Formula & Symmetry & System & Method & Remark & Result & measured \\
\hline
Mn-Fe compound Mn2Fe3 & C2/m & (100)-oriented surface, 6.9-Å-thick slab & LDA & doubtful & work function 4.7 eV & - \\
Ga1 In3 S1 Se3 & Cm & 2D form, 1L & rev-vdW-DF2 & - & electron effective mass 0.20 m_e & - \\
3C-gallium phosphide & - & (110)-oriented surface, 9.7-Å-thick slab & HSE06@PBE & - & ionization potential 5.8 eV & ionisation energy = 5.98 eV (single crystal, (110) face, 1x1 surface) \\
4H-lead iodide & - & - & RPBE+D3 & - & theoretical band gap 2.3 eV & PbI2 (P63mc): band gap = 2.44 eV (nanostructure, 27 nm, band-edge photoluminescence peak wavelength) \\
ordered Hf0.5Zr0.5O2 & C2/m & - & PET-OMat-S+D3(BJ) (machine-learned potential) & - & volume 14 Å³/atom & - \\
Pt2 S1 Se2 Te1 & P3m1 & As substituting for S, site fraction 1/4 & r2SCAN+rVV10 & - & density of states within about 0.4 eV of the Fermi level 0.237 states/eV per atom & - \\
V-Ni compound VNi2 & - & film, in (001) orientation,, thickness ~8 Å, Ag replacing the outermost Ni atoms & PBEsol & - & work function 4.5 eV & - \\
indium aluminum oxide InAlO3 & P6_3/mmc & neutral O vacancy (4-fold site), 30-atom supercell, elemental reference states & LDA & doubtful: it includes the strain energy of another functional's geometry & formation energy 5.3 eV & - \\
La-Co compound La2Co3 & Cmce & - & PBEsol & - & volume 18 Å³/atom & volume = 19.59 Å³/atom (diffraction) \\
aluminum arsenide (AlAs) & - & film, in (110) orientation,, thickness ~14 Å, Sb replacing the outermost As atoms & PBE0@PBE & - & theoretical smallest direct gap 2.216 eV & - \\
L12 TiZn3 & - & (111)-oriented surface, 6.7-Å-thick slab & PBEsol & - & density of states within about 0.2 eV of the Fermi level 0.904 states/eV per atom & - \\
In2PSb & R3m & - & WC & doubtful & density of states within about 0.4 eV of the Fermi level 0.058 states/eV per atom & - \\